At the r²SCAN level, Cu3HgSe4 [P-43m] shows a shear modulus of 11 GPa and a Young's modulus of 32 GPa.
At the r²SCAN level, the (111) surface of VIr4Be3 [Pmmn] shows a surface energy of 3.0 J/m2.
According to r²SCAN+U, Bi4CrWO12 [C2] has a mass that the first step gives off as O2 of 0.4 %.
At the r²SCAN level, WCo6Pt [Amm2] shows a formation energy of 0.1 eV/atom.
At the r²SCAN level, La4NiAu3Pb4 [P-43m] shows a formation energy of -0.8 eV/atom.
According to r²SCAN+rVV10, Cs2NiTe2S [P-1] has a density of 4.96 g/cm³, an energy above competing phases of 85 meV/atom and a cohesive energy of 3.26 eV/atom.
According to r²SCAN, a (101) slab of Li2SrCaMgSiN4 [P21/m] has an ionization energy of 2.3 eV.
At the r²SCAN level, PtGe [C2221] shows a formation energy of -0.4 eV/atom. As measured, PtGe (Pnma) has a formation enthalpy of -90.79 kJ/mol (direct synthesis calorimetry).
At the r²SCAN level, Ti12Tl5C8 [P-6m2] shows a volume of 14 Å³/atom.
At the r²SCAN+rVV10, for its lowest face level, KCa4Hg2TlC16 [P-3m1] shows a surface energy of 0.31 J/m² and a work function of 3.12 eV.
According to B3LYP, BeCd7SnSi7As12P4 [P1] has a volume of 24 Å³/atom.
According to HSE, K2Si4O9 [P-1] has a computed least direct gap of 5.81 eV.